First-principles data

Ga2Ti7O6 (C2/m, monoclinic) was studied in r2SCAN+rVV10, where its degree of current spin polarization (negative when minority-spin dominated) equals 0.0 %, its √⟨v_F²⟩ equals 2.25 10⁵ m/s, its minimum plasma frequency over all directions equals 1.06 eV, its resistivity–mean free path product equals 31.5 10⁻¹⁶ Ω m², its best-axis ρλ product equals 18.8 10⁻¹⁶ Ω m² and its ρλ figure of merit along the least favorable axis equals 87.8 10⁻¹⁶ Ω m².
Within r2SCAN+rVV10, for its lowest face, MgZn(OH)4 (P-3m1, trigonal) is found to have a surface formation energy per unit area of 0.32 J m⁻².
PbGe2S3 (Ama2) was studied in vdW-DF3-opt2, at 0 K, by one route, where its Ps equals 55.1 μC/cm².
Within r2SCAN+D4, averaged at 300 K, Cu2IBr (P3m1) is found to have a ⟨mh*⟩ of 2.04 m0.
Within DFT (r2SCAN), LuWN3 (Pna21, orthorhombic) is found to have an optical dielectric constant of 11.62.
W3O6(BO3)2 (P2) was studied in hybrid DFT (HSE06), where its calculated smallest valence-to-conduction band separation at the same k-point equals 3.81 eV.
TlPbSe2 (Cmmm, orthorhombic) was studied in DFT (r2SCAN), where its formation energy equals -0.50 eV atom⁻¹.
Within DFT (r2SCAN), KLaF4 (Cm, monoclinic) is found to have a cell volume per atom of 15.5 Å3/atom.
Sn3Sb2Te3 (Pm-3m, cubic) was studied in DFT (r2SCAN), where its volume-normalized absorption cross-section of a small spherical particle in water, averaged over λ = 700–1350 nm equals 2.7 μm² per μm³ and its volume-normalized absorption cross-section of a small spherical particle in water, averaged over λ = 400–700 nm equals 8.4 μm² per μm³.
Li3BrF2 (I4/mmm) was studied in DFT (r2SCAN), where its formation energy equals -2.65 eV atom⁻¹.
La3AcO4F4 (R3m) was studied in DFT (r2SCAN), where its formation energy equals -4.15 eV atom⁻¹.
Within DFT (r2SCAN), RbTaO3 (Pm-3m, cubic) is found to have a ρ_calc of 7.94 g/cc.
TlAlS2 (C2/c, monoclinic) was studied in r2SCAN+rVV10, where its magnetic moment per atom equals 0.00 μB/atom.
Th2IrC2 (I4/mmm, tetragonal) was studied in DFT (r2SCAN), where its fraction of incident solar radiation absorbed by a flat surface equals 48 %, its localized surface plasmon resonance quality factor −ε1/ε2 at 633 nm equals 0.00, its optical reflectance for 633 nm light equals 49 % and its T_vis (daylight, 10 nm thick film) equals 32 %.
Within DFT (r2SCAN), Pr2CuTl (Fm-3m) (remark: 4f moments left out) is found to have a maximum local moment m_max of 0.12 μB, a saturation magnetization of 0.05 T, a magnitude of the spin polarisation P at the Fermi energy of 37 % and an energy of the lowest non-ferromagnetic order relative to the ferromagnetic state of 7 meV per magnetic atom.
BaAl2Si2 (I4/mmm) (compare: structure) was studied in RPBE, where its V_RPBE equals 23.63 Å3/atom and its RPBE enthalpy of formation ΔHf at 0 K equals -0.286 eV atom⁻¹. As measured, BaAl2Si2 (Pnma) has a volume of 23.12 Å³/atom (10 K, diffraction).
Within DFT (PBEsol), rocksalt NiH (compare: elements) is found to have a V_PBEsol of 6.18 Å3/atom and a formation energy calculated with the PBEsol functional of -0.136 eV atom⁻¹. Experiment gives it a formation enthalpy of -4.4 kJ/mol.
Within r2SCAN+rVV10, LaI3 (Cmcm) is found to have a highest hole effective mass in any crystal direction of 1.90 m0, a separation ΔE between the top valence band and the next lower band at the hole band edge of 0.43 eV, a smallest vertical gap to the next band up among states near the conduction band edge of 0.17 eV, a smallest separation ΔE_min to the next band for near-edge hole states of 0.33 eV, an energy of the lowest opposite-spin conduction state above the conduction band minimum of 0.00 eV and a depth of the highest opposite-spin valence state below the valence band maximum of 0.00 eV.
CaFe2O4-type SrY2O4 was studied in hybrid DFT (HSE06), where its magnetic moment per atom equals 0.00 μB/atom.
RbLi2P (Pmmn, orthorhombic) was studied in DFT (r2SCAN), where its formation energy equals -0.65 eV atom⁻¹.
Within DFT (r2SCAN), Mg2BeZn3 (R-3m, rhombohedral) is found to have a calculated band gap of 0.00 eV.
Si7PH7 (P1) was studied in r2SCAN+rVV10, where its ρ_calc equals 1.72 g/cc, its E_hull (compound itself excluded from the hull) equals 42 meV per atom and its E_coh per atom equals 3.56 eV atom⁻¹.
CsGeCl3 (Cmc21, orthorhombic) was studied in r2SCAN+rVV10, where its electron large-polaron effective mass equals 1.110 m0, its phonon-renormalized hole mass (Fröhlich polaron) equals 0.308 m0, its dimensionless Fröhlich parameter α (electrons) equals 3.02, its large-polaron binding energy Ep (electrons) equals 78.6 meV, its hole Fröhlich coupling constant α equals 1.88 and its Fröhlich polaron binding energy for holes equals 48.2 meV.
Within r2SCAN+rVV10, Sn2SeBr2 (P21/m) is found to have a cell volume per atom of 30.9 Å3/atom.
Within PET-MAD, anharmonic (SCPH), static frequency at 300 K, on a structure that the potential relaxed and DFT didn't, CsCuS2 (Cmcm, orthorhombic) (temperature: 300) is found to have a static-limit frequency of the softest q = 0 optical phonon at 300 K from SCPH with a machine-learned force field of -14 cm-1.
PrPd5Al2 (I4/mmm, tetragonal) was studied in DFT (r2SCAN), where its ρ_calc equals 9.22 g/cc, its E_hull (compound itself excluded from the hull) equals -25 meV per atom and its density of states at the Fermi level equals 0.26 per eV per atom.
NdTaO4 (P21/c, monoclinic) was studied in DFT (PBEsol), where its ρ_calc equals 8.25 g/cc.
BeIBr (Cmmm, orthorhombic) (temperature: 300, carriers: holes, doping: 19) was studied in derived from HSE06 and from r2SCAN's bands with HSE06's correction to the gap (with spin-orbit coupling), where its calculated fundamental gap including spin–orbit effects equals 4.95 eV.
Within DFT (r2SCAN), antiperovskite Fe3RhN is found to have a maximum local moment m_max of 2.74 μB, a saturation magnetization of 1.98 T, a magnitude of the spin polarisation P at the Fermi energy of 78 % and an energy of the lowest non-ferromagnetic order relative to the ferromagnetic state of 87 meV per magnetic atom. As measured, it has a net moment of 1.66 μB/atom (from the saturation magnetisation).
Within hybrid DFT (HSE06), CeTh2O4Se2 (I4mm, tetragonal) is found to have a calculated band gap of 0.87 eV.
Within DFT (r2SCAN), elpasolite Cs2KGaF6 is found to have an εs of 6.7.
Within r2SCAN+rVV10, at 0 K, by one route, NbIBrCl3 (P21, monoclinic) is found to have a Ps of 27.9 μC/cm².